DFT results

- ordered LiCd0.5Zn0.5Sb [R3m]: hybrid DFT (HSE06) theoretical minimum direct band gap 1.079 eV, directional harmonic mean hole mass ⟨1/mh*⟩⁻¹ 0.144 m0
- ordered Hg0.25Zn0.75Se0.5Te0.5 [P3m1], +3% uniaxial strain along [11-20]: TPSSh theoretical minimum direct band gap 0.397 eV
- Cu2CaGeTe4 [I-42m]: PBEsol+D3 theoretical minimum direct band gap 0.783 eV
- CdZn2O3 [Cmc21]: LDA+U theoretical minimum direct band gap 0.629 eV
- ordered Mg0.5Zn0.5O [P4/nmm], -1.5% uniaxial strain along [100]: revM11 theoretical minimum direct band gap 10.80 eV; vs lab value: Mg0.5Zn0.5O (alloy, P63mc): band gap 4.5 eV (film)
- In2Ti2O7 [C2/m]: hybrid DFT (HSE06) theoretical minimum direct band gap 4.881 eV
- Hf2TiSe4S2 [C2/m]: HSE06+D3(BJ) theoretical minimum direct band gap 0.861 eV
- ordered In0.25Ga0.25Al0.5N [P-42m]: hybrid DFT (HSE06) theoretical minimum direct band gap 3.133 eV
- Cs2ZrSe3 [Cmcm]: SCAN theoretical minimum direct band gap 1.758 eV
- ordered Cd0.5Zn0.5Se [Pmc21]: DFT-PBEsol theoretical minimum direct band gap 0.779 eV; vs lab value: Cd0.5Zn0.5Se (alloy, F-43m): band gap 2.1 eV (experimental value quoted from Adachi's 2009 compilation)
- InAl2N3 [I-4m2]: hybrid DFT (HSE06) theoretical minimum direct band gap 2.955 eV
- BiAlSe3 [R3m]: HSE06+D3 theoretical minimum direct band gap 1.490 eV